According to optB88-vdW, β-Ga2O3 (C2/m) (+2.4% biaxial strain in the (001) plane) has a volume of 11.2 Å³/atom. Experiment gives unstrained Ga2O3 (C2/m) a volume of 10.44 Å³/atom (273 K, diffraction).

At the DFT (PBE) level, Al2MnCo (P4/mmm) shows a volume of 12.4 Å³/atom.

According to r2SCAN+rVV10, petedunnite (CaZnSi2O6) has a volume of 11.0 Å³/atom. In the lab, CaZnSi2O6 (C2/c) shows a volume of 11.18 Å³/atom (diffraction).

At the PET-OMAD-S (machine-learned potential) level, Li3Cd (Fm-3m) (+0.75% uniaxial strain along [111]) shows a volume of 17.8 Å³/atom.

At the SevenNet-l3i5 (machine-learned potential) level, Mo3 Re7 (P3m1, no. 156) (at 5 GPa) shows a volume of 15.2 Å³/atom.

At the DFT (PBE) level, O6 Pb2 Ti1 Zr1 (P4/mmm, no. 123) shows a volume of 13.5 Å³/atom.

At the DFT (PBE) level, Ga2 N1 P1 (P3m1, no. 156) (-1.5% biaxial strain in the (0001) plane) shows a volume of 15.8 Å³/atom.

According to DFT (PBE), RuIr (Pm-3m) has a volume of 14.7 Å³/atom.

According to PET-MAD-S 1.6 (machine-learned potential), Nb4AsP3 (C2) has a volume of 16.4 Å³/atom.

According to DFT (PBEsol), Bi1 Co4 In1 (P-6m2, no. 187) has a volume of 14.0 Å³/atom.

According to SevenNet-0 (machine-learned potential), ZrTi3O8 (P-4m2) has a volume of 12.5 Å³/atom.

According to DFT (PBE), InAlSb2 (R3m) (at 1 GPa) has a volume of 32.5 Å³/atom.

According to DFT (PBEsol), Al2 As1 Sb1 (P4/mmm, no. 123) (at 2 GPa) has a volume of 20.3 Å³/atom.

At the DFT (PBE) level, Cu2ScAlO4 (C2/m) shows a volume of 11.7 Å³/atom.

According to DFT (PBEsol), C4 Hf1 Nb1 Ta2 (Cm, no. 8) (-1.5% biaxial strain in the (001) plane) has a volume of 11.0 Å³/atom.

According to DFT (PBE), Au1 Ce4 Cu2 Zn1 (Pmmm, no. 47) has a volume of 21.6 Å³/atom.

According to PET-OMat-S (machine-learned potential), Ba1 O3 Ti1 (I4/m, no. 87) (-1% biaxial strain in the (001) plane) has a volume of 15.7 Å³/atom. Measurements on unstrained Ba1 O3 Ti1 (R3m) find a volume of 12.83 Å³/atom (diffraction).

According to DFT (PBEsol), Co3 Ni3 Pd4 (Cm, no. 8) (-2.4% uniaxial strain along [100]) has a volume of 12.2 Å³/atom.

At the DFT (PBEsol) level, cubic Ti2C (-0.8% biaxial strain in the (110) plane) shows a volume of 12.9 Å³/atom.

At the DFT (r2SCAN) level, Ga1 La2 Ni1 Sb4 (P-4m2, no. 115) shows a volume of 25.5 Å³/atom.

At the PET-OMat-S (machine-learned potential) level, C49 TiSi2 (Cmcm) (+0.75% uniaxial strain along [010]) shows a volume of 14.5 Å³/atom. As measured, unstrained TiSi2 (Fddd) has a volume of 14.14 Å³/atom (diffraction).

At the rev-vdW-DF2 level, O6 Pb2 Ru1 Ta1 (Pmm2, no. 25) shows a volume of 13.0 Å³/atom.

At the DFT (r2SCAN) level, Au2 Ba1 Se2 (I4/mmm, no. 139) shows a volume of 24.8 Å³/atom.

At the PET-OMAD-S (machine-learned potential) level, Si2CGe (Pmn21) shows a volume of 14.7 Å³/atom.